Simulation summary

Co1 In1 Rh2 in I4/mmm
functional: r²SCAN
remark: doubtful: the cell isn't fully relaxed
E_form: -0.17 eV atom⁻¹

Fe2CoNi3 in P2/m
functional: optPBE-vdW
E_form: -0.05 eV atom⁻¹

Au6InSn in Cmmm
functional: optB88-vdW
remark: doubtful: it includes the strain energy of another functional's geometry
E_form: -0.07 eV atom⁻¹

C1 N2 Zn1 in R3̄m
functional: RPA@r2SCAN
E_form: -0.01 eV atom⁻¹

Ag2 Li1 Sb1 Se4 in P4̄2m
functional: HSE06
E_form: -0.36 eV atom⁻¹

beta-SrSi₂ in I4₁/amd
functional: r²SCAN
E_form: -0.42 eV atom⁻¹
measured: formation enthalpy = -120.9 kJ/mol (298 K, Knudsen effusion mass spectrometry and weight loss)

Hg2 Mn4 S5 Se1 in P3m1
functional: PBEsol
E_form: -0.29 eV atom⁻¹

Nb1 S8 Ta1 W1 Zr1 in Cm
functional: PET-MAD-S 1.6 (machine-learned potential)
remark: doubtful: it includes the strain energy of another functional's geometry
E_form: -1.22 eV atom⁻¹

Cu3 S2 Se1 in R3m
functional: PET-OMat-S (machine-learned potential)
E_form: -0.16 eV atom⁻¹

Ag1 Cl6 Cs2 Ir1 in Fm3̄m
functional: AM05
remark: doubtful: it includes the strain energy of another functional's geometry
E_form: -1.03 eV atom⁻¹

Au1 Ni1 Zr2 in Pmc2₁
functional: HSE06
E_form: -0.46 eV atom⁻¹

O8 Pd4 Sr1 in R3̄m
functional: SCAN+rVV10
remark: doubtful: it includes the strain energy of another functional's geometry
E_form: -0.96 eV atom⁻¹

Ba1 Pb1 Se1 Te1 in R3m
functional: PET-MAD-S 1.6 (machine-learned potential)
E_form: -1.41 eV atom⁻¹

Mo1 Pt4 S6 Se4 in P3m1
functional: rSCAN
remark: doubtful: it includes the strain energy of another functional's geometry
E_form: -0.44 eV atom⁻¹

CsHgZnSe2 in Cmme
functional: MACE-MPA-0 (machine-learned potential)
E_form: -0.63 eV atom⁻¹

Ga2 P2 Yb1 in P3̄m1
functional: LDA
remark: doubtful: it includes the strain energy of another functional's geometry
E_form: -0.61 eV atom⁻¹

Cd5 Sr2 Zn3 in P4̄m2
functional: LAK
remark: doubtful: it includes the strain energy of another functional's geometry
E_form: -0.19 eV atom⁻¹

C1 Cl3 F3 Ge1 in C2/m
functional: r2SCAN+rVV10+SOC
E_form: -1.41 eV atom⁻¹

W3Ta2MoAl2 in Pm
functional: r²SCAN
E_form: -0.18 eV atom⁻¹

As2 Ba1 Ta1 in P6₃/mmc
functional: vdW-DF2
E_form: -0.61 eV atom⁻¹

Cu2Si3 in P-3m1
functional: HSE06
remark: doubtful: it includes the strain energy of another functional's geometry
E_form: 0.35 eV atom⁻¹

C10H18Br2N4Te2Sn in P-1
functional: r2SCAN+D3(BJ)
E_form: -0.16 eV atom⁻¹

Ge3 Hf2 Ru2 Si1 in Amm2
functional: PBEsol
E_form: -0.49 eV atom⁻¹

Ag2 Cd1 Ge1 S1 Te3 in Cm, Cm-ordered, unlike-pair fraction 50%
functional: PET-OMat-S (machine-learned potential)
E_form: -0.21 eV atom⁻¹